Computed values

[HSE06@PBE] trigonal HfSSe [P3m1, no. 156], nanosheet, thickness of 4 layers (remark: doubtful: the k-mesh, or the interpolation on it, may be too coarse): ionisation energy = 6.10 eV
[r2SCAN+rVV10] Ga2S2Te [I41md], (100) surface, 14.5 Å film: ionisation energy = 5.62 eV
[DFT-LDA] (100) orthorhombic Zn3S2Se surface [Imm2, no. 44], 5.7-Å-thick slab: ionisation energy = 6.01 eV
[HSE06@PBE] (11-20) trigonal AlGa2Sb3 surface [P3m1, no. 156], 4.4-Å-thick slab: ionisation energy = 5.24 eV
[GGA-PBEsol] (110) zincblende SnGe surface, d_slab = 10.8 Å, hydrogen termination: ionisation energy = 4.40 eV
[rSCAN] (100) tetragonal BSbO4 surface [I-4, no. 82], 12.0-Å-thick slab: ionisation energy = 6.78 eV
[GGA-PBE] PtS2 (platinum disulphide), nanosheet, +2% in-plane biaxial strain: ionisation energy = 6.29 eV
[TPSS] tetragonal In2Te5 (diindium pentatelluride) [I4/m, no. 87], (100) surface, 12.0-Å-thick slab: ionisation energy = 5.42 eV
[r2SCAN+D4] (010) monoclinic AlGaAsP surface [Cm, no. 8], 5.9-Å-thick slab: ionisation energy = 5.60 eV
[r2SCAN+rVV10] I-copper tungsten sulfide, nanosheet, thickness of 4 layers: ionisation energy = 5.89 eV
[r2SCAN+D3(BJ)] monoclinic Zr2Hf3S9Se [Cm, no. 8], nanosheet, 1 monolayer: ionisation energy = 6.53 eV
[optB86b-vdW] rhombohedral Bi2Te3 (dibismuth tritelluride) [R-3m, no. 166], nanosheet, thickness of 2 layers: ionisation energy = 5.12 eV [measured: Bi2Te3 (R-3m): ionisation energy = 5.3 eV (photoemission threshold)]
[rev-vdW-DF2] (001) monoclinic gallium sesquioxide surface, 22.3-Å-thick slab: ionisation energy = 7.01 eV
[GGA-PBE] AlBN2, (11-20) film, about 8 Å thick ({110} on the underlying cubic axes), with Sc for the outermost Al: ionisation energy = 3.16 eV
[WC] (110) chalcopyrite magnesium silicon arsenide surface, 10.5-Å-thick slab: ionisation energy = 5.09 eV
[revPBE] (11-20) rhombohedral HgMgS2 surface [R3m, no. 160], 4.1-Å-thick slab: ionisation energy = 6.05 eV
[GGA-PBE] GeSe, C substituting for Ge in a sheet, under +0.75% of biaxial strain in its plane, 1 in 16: ionisation energy = 5.22 eV
[HSE06@PBE] (11-20) trigonal ZnCd2SeTe2 surface [P3m1, no. 156], 6.6-Å-thick slab: ionisation energy = 5.81 eV
[DFT-LDA] tetragonal TlInTe2 [I4/mcm], (101) surface, 10.9 Å film: ionisation energy = 5.09 eV
[GGA-PBEsol] (10-10) wurtzite magnesium telluride surface [P6_3mc, no. 186], 4.0-Å-thick slab: ionisation energy = 5.84 eV
[vdW-DF-cx] orthorhombic germanium(II) sulfide [Pnma, no. 62], nanosheet, 1 monolayer: ionisation energy = 5.07 eV [measured: GeS (orthorhombic layered, Pnma): ionisation energy = 5.74 eV (XPS)]
[HSE] GeI2 (germanium(II) iodide), nanosheet: ionisation energy = 6.22 eV
[RPBE] (010) monoclinic GeSi3 surface [P2_1/m, no. 11], d_slab = 5.8 Å, hydrogen termination: ionisation energy = 5.12 eV
[GGA-PBEsol] (11-20) trigonal TiSiC2 surface [P3m1, no. 156], 6.5-Å-thick slab: ionisation energy = 4.31 eV